1. Pd₅In₇ (#107): SG4 formation energy -0.45 eV per atom
2. L11 AuCu: PET-OMAD-S (machine-learned potential) formation energy 0.01 eV per atom; vs experiment: AuCu (AuCu I, P4/mmm): formation enthalpy -17.9 kJ/mol (298 K)
3. CuSn (#191): HSE formation energy 0.06 eV per atom
4. BaNa₂La (#123): HSE (remark: doubtful: it includes the strain energy of another functional's geometry) formation energy 0.23 eV per atom
5. SrFe₂PAs (#107): LAK (remark: doubtful: it includes the strain energy of another functional's geometry) formation energy -0.26 eV per atom
6. Sc₂S (#186): HSE formation energy -1.36 eV per atom
7. Zr2Te (P-3m1): SevenNet-l3i5 (machine-learned potential) formation energy -0.50 eV per atom
8. Pb₅Se₃Te₂ (#71): r²SCAN formation energy -0.59 eV per atom
9. CaGeSeO₆ (#149): SevenNet-0 (machine-learned potential) formation energy -1.63 eV per atom
10. Zr₆Ta₃Ir₂Rh (#65): r²SCAN formation energy -0.42 eV per atom
11. RbLiSe (#129): GGA-PBEsol formation energy -1.20 eV per atom
12. Al₂CTe (#122): r2SCAN+D3(BJ) formation energy -0.28 eV per atom
13. Ba₂ZnWSe₆ (#225): r²SCAN formation energy -1.04 eV per atom
14. TiAg (#51): r²SCAN formation energy 0.04 eV per atom; vs experiment: TiAg (P4/nmm): formation enthalpy -3.199 kJ/mol (powder, direct synthesis calorimetry)
15. MgGeSb₂ (#122): PET-OMAD-S (machine-learned potential) formation energy -0.04 eV per atom
16. ScMnCo₄ (#216): r2SCAN+rVV10 formation energy -0.27 eV per atom